| crystal | space group | theory | formation energy [eV/atom] | expt. |
|---|---|---|---|---|
| SnGeSe2 | Pm | r2SCAN+rVV10 | -0.3 | - |
| Mo2O5 (dimolybdenum pentoxide) | #82 | r2SCAN+U | -1.9 | - |
| PbTiO3 (lead(II) titanate) | #148 | HSE06+D3 | -2.4 | PbTiO3 (P4mm): formation enthalpy = -1194 kJ/mol (298 K, Kubaschewski's thermochemical tables) |
| CsCu4Se3 | #123 | DFT-r2SCAN | -0.5 | - |
| MgZrO3 (magnesium zirconium trioxide) | #161 | r2SCAN+rVV10 | -3.4 | - |
| NaB6 | #221 | DFT-r2SCAN | -0.1 | - |
| Sr3GaGe3 | #12 | DFT-r2SCAN | -0.6 | - |
| Ba3CdNb2O9 (barium cadmium niobate) | #165 | DFT-r2SCAN | -3.0 | - |
| ilmenite NaBiO3 | R-3 | r2SCAN+U | -1.4 | - |
| FeTiTe | #216 | DFT-r2SCAN | -0.4 | - |
| Ac2ZnO2 | #139 | DFT-r2SCAN | -2.4 | - |
| TcIn | #139 | r2SCAN+rVV10 | -0.1 | - |